First-principles data

| crystal | space group | case | experiment | functional | result |
|---|---|---|---|---|---|
| Al2NP | Pmc2_1 | - | - | PBEsol | calculated smallest direct gap 0.632 eV |
| Cu2CdGeSe2S2 | P1 | - | - | LAK | calculated smallest direct gap 0.813 eV |
| CsClF6 | R-3m | - | - | HISS | calculated smallest direct gap 5.293 eV; shear modulus (Hill average) 4.07 GPa; Young's modulus (Hill average) 10.64 GPa; elastic constant C11 14.86 GPa; elastic constant C12 6.08 GPa; elastic constant C13 6.35 GPa |
| In3GaSe4 | R3m | -1.5% biaxial strain in the (0001) plane | - | r2SCAN+D3(BJ) | calculated smallest direct gap 1.102 eV |
| Li2ZnGeS4 | I-42m | - | Li2ZnGeS4 (β, monoclinic, Pc): band gap = 3.49 eV | vdW-DF-cx | calculated smallest direct gap 2.009 eV |
| SrCuP | F-43m | - | - | GW (G₀W₀@r2SCAN) | calculated smallest direct gap 0.618 eV |
| Cd2HgZn2Se5 | R3m | in the unit cell of Cd2HgZn2S5 | - | optB86b-vdW | calculated smallest direct gap 0.308 eV |
| Sc5AlN6 | P2/m | - | - | HSE06 | calculated smallest direct gap 1.174 eV |
| LiIn2SbS2 | I-4m2 | in the unit cell of LiIn2AsS2 | - | HSE12 | calculated smallest direct gap 1.031 eV |
| AgInTe2 | I-42m | +1% biaxial strain in the (110) plane | unstrained AgInTe2 (I-42d): smallest direct gap = 1.12 eV (300 K, absorption) | GW (G₀W₀@r2SCAN) | calculated smallest direct gap 1.836 eV |
| Ag3GaP2O8 | C2/m | in the unit cell of Na3GaP2O8 | - | r2SCAN+D4 | calculated smallest direct gap 2.503 eV |
| GeSi3 | Cmcm | - | - | GW (G₀W₀@HSE06) | calculated smallest direct gap 1.292 eV |
| Ga2Al3P3As2 | R3m | (0001) biaxial strain, ε = +1% | - | HSEsol | calculated smallest direct gap 2.036 eV |
| Li7TaO6 | R3 | (0001) plane strained biaxially by +2.4%, remaining dimensions unchanged | - | HSE06 | calculated smallest direct gap 5.831 eV |
| zirconium trisulfide | P2_1/m | - | smallest direct gap = 2.57 eV (ZrSe3 type, single crystal, E perpendicular to b, optical absorption) | r2SCAN-L | calculated smallest direct gap 1.473 eV |
| In3Al3P5Bi | Cm | - | - | HSE06 | calculated smallest direct gap 1.073 eV |
| CsMg4PAs2 | P4/mmm | - | - | LDA | calculated smallest direct gap 1.124 eV |
| K2SeCl4 | I4/mmm | in the unit cell of K2TeCl4 | - | PBE0 | calculated smallest direct gap 4.275 eV |
| InAlGa2P4 | Amm2 | on the lattice of InAlGa2As4 | - | HSE06 | calculated smallest direct gap 1.541 eV |
| trigonal lithium niobate | - | (0001) plane strained biaxially by +2%, remaining dimensions unchanged | unstrained LiNbO3 (R3c): smallest direct gap = 3.8 eV (single crystal, optical absorption) | LC-ωPBE | calculated smallest direct gap 10.51 eV |
| BaFCl | P4/nmm | - | - | DD-PBE0 | calculated smallest direct gap 8.190 eV |
| LiSrP | P-6m2 | - | - | HSE06 | calculated smallest direct gap 1.786 eV |
| GaAl2N3 | I4/mmm | (001) biaxial strain, ε = -1.6% | GaAl2N3 (alloy, P63mc): band gap = 4.87 eV (film, optical transmittance and reflectance) | PBEsol+D3(BJ) | calculated smallest direct gap 3.608 eV |
| NaAuO2 | C2/m | - | - | TM | calculated smallest direct gap 1.697 eV |